Simulation summary

* zirconium palladium silicide Zr$_3$PdSi$_3$ (space group #12), +3% (001) biaxial strain: GGA-PBEsol theoretical bandgap energy 0.00 eV
* MnFe$_4$Al$_3$ intermetallic (space group #123), uniaxial ε_[001] = +2%, ε$_⊥$ = 0: GGA-PBEsol (remark: doubtful) elastic strain energy 4.688 meV per atom, applied uniaxial stress (σ > 0 for tension) 6.188 GPa
* V$_{11}$Mo intermetallic (space group #71): r2SCAN meta-GGA electronic density of states near the Fermi level (within about 0.4 eV) 1.478 states/eV per atom
* NbTa$_8$ intermetallic (space group #139): OFR2 electronic density of states near the Fermi level (within about 0.2 eV) 1.384 states/eV per atom
* C$_{16}$H$_{15}$ (space group #2), P = 2 GPa: DD-RSH-CAM theoretical bandgap energy 2.35 eV
* elemental sulfur (space group #63): HSE06+D3 theoretical bandgap energy 2.05 eV; vs experiment: S (Fddd): band gap = 2.65 eV (298 K)
* Mn$_2$CoPtNi$_2$ intermetallic (space group #99): r2SCAN meta-GGA (remark: doubtful) formation energy per atom -0.21 eV per atom
* AgAuSn intermetallic (space group #216): r2SCAN meta-GGA electronic density of states near the Fermi level (within about 0.2 eV) 0.361 states/eV per atom, average band velocity magnitude at E$_F$ 11.43 10⁵ m/s, G$_{Hill}$ 6.91 GPa, polycrystalline Young's modulus (Hill) 20.18 GPa, elastic constant C$_{11}$ 89.59 GPa, elastic constant C$_{12}$ 80.92 GPa
* CH7N7O4 (space group Pc), at 4 GPa: DD-r²SCANH theoretical smallest valence-to-conduction band gap at the same k-point 5.119 eV
* aluminum silicide Al$_6$Si$_5$ (space group #167), P = 5 GPa: HSE06 hybrid DFT (V − V$_0$)/V$_0$ -5.231 %
* Ga$_5$AlN$_3$P$_3$ (space group #156): PET-MAD-S 1.6 (machine-learned potential) bulk modulus K 118 GPa
* lanthanum yttrium copper oxide La$_2$YCu$_3$O$_6$ (space group #12), -1.5% (001) biaxial strain: DFT-LDA (remark: doubtful) conduction-band effective mass 0.62 m0
* iron chromium telluride FeCr$_2$Te$_4$ (space group #12): GGA-PBEsol average volume per atom 20.9 Å^3/atom
* strontium lanthanum tantalum oxide Sr$_2$LaTaO$_6$ (space group #148): GGA-PBEsol G$_{Hill}$ 47.77 GPa, polycrystalline Young's modulus (Hill) 127.5 GPa, elastic constant C$_{11}$ 231.3 GPa, elastic constant C$_{12}$ 114.0 GPa, elastic constant C$_{13}$ 74.66 GPa
* Ba2BiTaO6 (space group C2/m), -3% biaxial strain in the (010) plane: GGA-PBEsol average volume per atom 15.0 Å^3/atom
* AuGaBrI$_3$ (space group #1): rVV10 cell parameter a 5.860 Å, lattice parameter b 6.388 Å, unit-cell parameter c 7.195 Å, theoretical density 5.492 g/cm^3, mean nearest-neighbor separation 2.563 Å
* mercury monoxide (space group #160): HSE06 hybrid DFT theoretical bandgap energy 0.00 eV; vs experiment: HgO (Pnma): band gap = 1.9 eV (powder)
* Ag2CdSiS3Te (space group Cm): vdW-DF-cx theoretical bandgap energy 0.53 eV
* gurimite (barium orthovanadate), -2% (0001) biaxial strain: r2SCAN meta-GGA conduction-band effective mass 2.19 m0
* MoRu$_4$Co$_3$ intermetallic (space group #35): OFR2 net magnetic moment μ 0.32 Bohr magnetons per atom
* molybdenum(VI) fluoride (space group #229), P = 6 GPa: DD-r²SCANH theoretical smallest valence-to-conduction band gap at the same k-point 9.085 eV
* C$_4$H$_{10}$N$_2$O$_2$ (space group #62), +1.6% equibiaxial strain in (100), other strain components zero: r²SCAN+D4 hole effective mass (harmonic mean over directions) 3.379 m0, elastic strain energy 0.725 meV per atom, mean in-plane stress (negative in compression) 0.783 GPa
* O3-lithium chromite, +1.6% axial strain in the [0001] direction: HSE03 (remark: not the ground state) theoretical bandgap energy 3.81 eV
* layered perovskite SRO214 (space group #139), P = 15 GPa: GGA-PBEsol average volume per atom 12.3 Å^3/atom; vs experiment: Sr2RuO4 (I4/mmm) at ambient pressure: volume = 13.75 Å³/atom (diffraction)
* niobium nickel oxide Nb$_3$NiO$_8$ (space group #8): HSE06 hybrid DFT average volume per atom 13.0 Å^3/atom
* CuGa$_2$PSe$_2$ (space group #119): GGA-PBEsol formation energy per atom -0.43 eV per atom
* NbTi$_2$S$_2$Se$_4$ (space group #156): r²SCAN+D3(BJ) theoretical density 4.838 g/cm^3, mean nearest-neighbor separation 2.531 Å, cell parameter a 3.424 Å, unit-cell parameter c 19.22 Å, mean distance d$_{avg}$ of the 6 nearest atoms from the Nb site 2.495 Å
* Ti$_2$MnFeIr$_2$Al$_2$ (space group #115): MS0 net magnetic moment μ 0.12 Bohr magnetons per atom
* Li$_2$CdSiTe$_4$ (space group #121): PBEsol+D3(BJ) average volume per atom 28.5 Å^3/atom
* calcium lead hydride Ca$_3$PbH$_2$ (space group #63): HSE06 hybrid DFT bulk modulus K 36 GPa
* PdSiSe$_3$ (space group #12), -1% axial strain in the [100] direction: HLE17 theoretical bandgap energy 1.16 eV
* CsB$_3$S$_5$ (space group #1): HSE06+BSE binding energy of the lowest zero-momentum exciton 1.037 eV, lowest dipole-allowed exciton energy 2.834 eV